Computed values

[GGA-PBEsol] Ti2VHfN4 [Pmm2]: room-temperature resistivity = 36 μΩ cm
[rVV10] TaTi2S5Se [P3m1] (remark: without LO-TO splitting): highest phonon wavenumber at q = 0 (without LO–TO splitting) = 376 cm⁻¹
[r²SCAN] ordered In0.5Al0.5Se [C2/c] (remark: without LO-TO splitting): highest phonon wavenumber at q = 0 (without LO–TO splitting) = 423 cm⁻¹
[DFT-LDA] Mg2Zn3S4Se [R3m]: atomic volume = 21 Å³ per atom
[PET-OMAD-S (machine-learned potential)] ordered Cd0.5Zn0.5PbBi2 [I-4] (remark: without LO-TO splitting): highest phonon wavenumber at q = 0 (without LO–TO splitting) = 165 cm⁻¹
[HSEsol] Nb4N5 [I4/m], (001) biaxial strain, ε = +0.8%: atomic volume = 11 Å³ per atom; vs observed: unstrained Nb4N5 (I4/m): volume = 11.28 Å³/atom (diffraction)
[revTPSS] MgBaC2N4 [P2/m] (remark: doubtful: it includes the strain energy of another functional's geometry): MgCN2–BaCN2 mixing energy (R-3m endmembers as reference) = 101.4 meV/atom
[Hartree-Fock] Mg2SrSb2 [I4/mmm]: atomic volume = 32 Å³ per atom; vs observed: Mg2SrSb2 (P-3m1): volume = 29.96 Å³/atom (diffraction)
[HSEsol] Ti2S [P63/mmc], on the lattice of Zr2S: N(E) within ~0.2 eV of EF = 0.541 states/eV per atom
[PET-MAD-S 1.6 (machine-learned potential)] Y2AsBi [P4/nmm]: E_f = -1.0 eV per atom
[GGA-PBEsol] W3Nb [Immm] (remark: without LO-TO splitting): highest phonon wavenumber at q = 0 (without LO–TO splitting) = 263 cm⁻¹
[MACE-MPA-0 (machine-learned potential)] Ga2B2As3Sb [R3m]: c44 = 31.79 GPa, polycrystalline Poisson's ratio ν (Hill average) = 0.291, Vickers hardness predicted by an empirical model = 5.584 GPa, longitudinal wave velocity of the polycrystalline aggregate = 4.862 km/s, polycrystalline shear wave velocity = 2.641 km/s, Debye temperature ΘD from the average sound velocity = 323.9 K
[PET-MAD-S 1.6 (machine-learned potential)] Zn4Mg2Se5Te [P3]: c44 = 18.91 GPa, highest zone-center phonon frequency of the computed cell = 287.7 cm⁻¹, polycrystalline Poisson's ratio ν (Hill average) = 0.313, longitudinal wave velocity of the polycrystalline aggregate = 4.236 km/s, polycrystalline shear wave velocity = 2.210 km/s, Debye temperature ΘD from the average sound velocity = 252.1 K
[r²SCAN] NbTaGe3As [Cm]: E_f = -0.1 eV per atom
[PBEsol+DMFT] FePSe [Pmn21]: maximum PM-phase persistent d-shell moment = 0.645 Bohr magnetons, max. instantaneous d moment = 1.677 Bohr magnetons, quasi-particle mass in units of the bare band mass = 2.292
[BEEF-vdW] TiCaK2S4 [P2/m]: hole effective mass (harmonic mean over directions) = 0.546 m_0, Voigt–Reuss–Hill shear modulus = 27.49 GPa, Hill-averaged Young's modulus = 67.80 GPa, polycrystalline Poisson's ratio ν (Hill average) = 0.233, longitudinal wave velocity of the polycrystalline aggregate = 5.609 km/s